First-principles data

DFT-PBEsol predicts that Hf3NbN4 (C2/c) has a volume of 11 Å³/atom.
vdW-DF2 predicts that TaNi4Ga (No. 12) has a density of states within about 0.2 eV of the Fermi level of 0.558 states/eV per atom.
DFT-r2SCAN gives Au2SnBi2 (No. 11) a density of states within about 0.2 eV of the Fermi level of 0.364 states/eV per atom.
r2SCAN+rVV10 gives Fe_{In} (site 2 of 3) in In3P2As (No. 115) (1 in 24) a net spin moment of the cell of 5 μB and a largest spin moment on one atom of 3.603 μB.
DFT-r2SCAN predicts that MgZnO2 (No. 12) has a lattice constant a of 9.939 Å, a lattice constant b of 2.997 Å and a lattice constant c of 8.471 Å.
DFT-PBEsol gives W5Mo (110) (No. 123) (6.7 Å film) (remark: doubtful) a density of states within about 0.2 eV of the Fermi level of 0.982 states/eV per atom.
DFT-r2SCAN predicts that HfRuCoAl (No. 44) (remark: doubtful: the gap is so narrow that the bands may be crossed or inverted) has a theoretical band gap of 0.0 eV.
LAK predicts that MgTe (010) (No. 59) (7.0 Å film) (remark: doubtful: it includes the strain energy of another functional's geometry) has a surface energy of 0.3 J/m2.
DFT-r2SCAN predicts that MgCu2Zn10 (No. 2) has a density of states within about 0.4 eV of the Fermi level of 0.297 states/eV per atom.
DFT-HSE06 predicts that Zn_{Al} in Rh3Ga2Al2 (No. 166) (1 in 8) has a substitution energy of 1.3 eV.
rev-vdW-DF2 predicts that Sn4S4TeSe3 (No. 6) has a density of states within about 0.4 eV of the Fermi level of 0.139 states/eV per atom and an energy of mixing from SnSSe and SnSTe in the Pmc21 structure of 7.732 meV/atom.
HSEsol gives Zn_{Tl}× in TlZnCl3 (No. 9) (30-atom cell) a theoretical widest gap near the Fermi level of 2.354 eV, a theoretical gap between filled and empty levels of 1.870 eV, a net spin moment of the cell of 1 μB and a largest spin moment on one atom of 0.365 μB.
optB88-vdW gives Ru_{Zr}× (7-fold site) in Zr5RuSb3 (No. 193) (36-atom cell) a density of states within about 0.4 eV of the Fermi level of 0.668 states/eV per atom.
DD-r2SCANH predicts that tetragonal PbTiO3 (No. 99) has a theoretical widest gap near the Fermi level of 3.439 eV and a theoretical gap between filled and empty levels of 3.439 eV.
PET-OMat-S+D3(BJ) (machine-learned potential) gives P_{S} (next to 3 Hf) in HfPt2S2Se4 (No. 156) (1 in 8) a substitution energy of 2.1 eV.
DFT-HSE06 gives Pd_{Ru} in La4RuZn2 (No. 12) (1 in 4) (remark: doubtful: it includes the strain energy of another functional's geometry) a substitution energy of -0.6 eV.
DFT-HSE06 predicts that Sc2InAlN4 (110) (No. 123) (6.7 Å film) has an ionization energy of 4.4 eV.
DFT-r2SCAN gives Nb2WMo8 (110) (No. 12) (9.3 Å film) a mean distance to the nearest neighbour of 2.583 Å, a distance between the film's outermost nuclei of 8.537 Å and a shortest distance between two atoms of 2.473 Å.
DFT (LDA) predicts that Zr2Co2Al (No. 71) (remark: doubtful: it includes the strain energy of another functional's geometry) has an energy of formation of -0.5 eV/atom.
HSE06+D3(BJ) gives a two-dimensional crystal of Zr2Sn3S3Se7 (No. 8) (2 layers) (remark: doubtful: this k-mesh is coarse for a metal) an ionization energy of 6.5 eV.
BEEF-vdW gives N_{i}× in TaPt4 (No. 12) (30-atom cell, Pt-rich) (remark: doubtful: it includes the strain energy of another functional's geometry) a defect formation energy of 1.5 eV.
DFT-r2SCAN predicts that Sn_{Si} in Ti8Si2C3N3 (No. 164) (16.7% Sn) has a lattice constant a of 3.036 Å, a lattice constant c of 22.76 Å, a mean distance from the doped site to its 12 nearest neighbours of 2.913 Å and a change in volume per atom of 1.368 %.
SOGGA gives TiRu5Al4 (No. 123) a density of states within about 0.4 eV of the Fermi level of 0.688 states/eV per atom.
DFT-HSE06 gives H_{i}× in Ta4Al5 (No. 139) (27-atom cell, Ta-rich) (remark: doubtful: it includes the strain energy of another functional's geometry) a defect formation energy of 0.2 eV.
DFT-r2SCAN predicts that V_{Se}× (site 2 of 3) in Y6CSe5 (No. 12) (36-atom cell) has a mean outward shift of the defect site's first shell of neighbours of -0.081 Å and a largest shift of a host atom of 0.098 Å.
r2SCAN+SOC predicts that V_{Au}× in Ti3AuN2 (No. 194) (48-atom cell, from the pure elements) (remark: doubtful: it includes the strain energy of another functional's geometry) has a defect formation energy of 2.0 eV.
Measurements on CoNi (alloy, Fm-3m) find an ordered moment of 1.8 μB (for Co, neutron diffuse scattering). vdW-DF-cx predicts that CoNi (No. 12) has a density of states within about 0.2 eV of the Fermi level of 1.065 states/eV per atom, a mean Fermi velocity of 2.782 10⁵ m/s, a spin polarisation near the Fermi level of -70.71 % and a largest spin moment on one atom of 1.608 μB.
DFT-r2SCAN predicts that Ag substituting for Cu (next to 6 Pd and 2 Pt) in PtPd5Cu6 (C2/m) (1 in 18) has a density of states within about 0.4 eV of the Fermi level of 1.089 states/eV per atom.
SevenNet-l3i5 (machine-learned potential) gives Mg4MnPd5 (110) (No. 123) (8.5 Å film) (remark: not the ground state) a surface energy of 1.1 J/m2.
Measurements on Cu3Nb2O8 (P-1) find a band gap of 2.5 eV (film, 145 nm, 295 K, UV-vis absorption edge). HISS gives Cu3Nb2O8 (No. 2) (remark: not the ground state; doubtful) a theoretical widest gap near the Fermi level of 3.840 eV.
DFT-HSE06 predicts that Ca_{i}× in RbCaVCl6 (No. 149) (27-atom cell) has a net spin moment of the cell of 8 μB.
MACE-MPA-0 (machine-learned potential) predicts that MoNi2Si2 (P4/mbm) has an elastic constant C44 of 73.28 GPa, a Poisson's ratio (Hill average) of 0.342, a longitudinal speed of sound in a polycrystal of 7.212 km/s, a transverse speed of sound in a polycrystal of 3.532 km/s and an elastic Debye temperature of 515.3 K.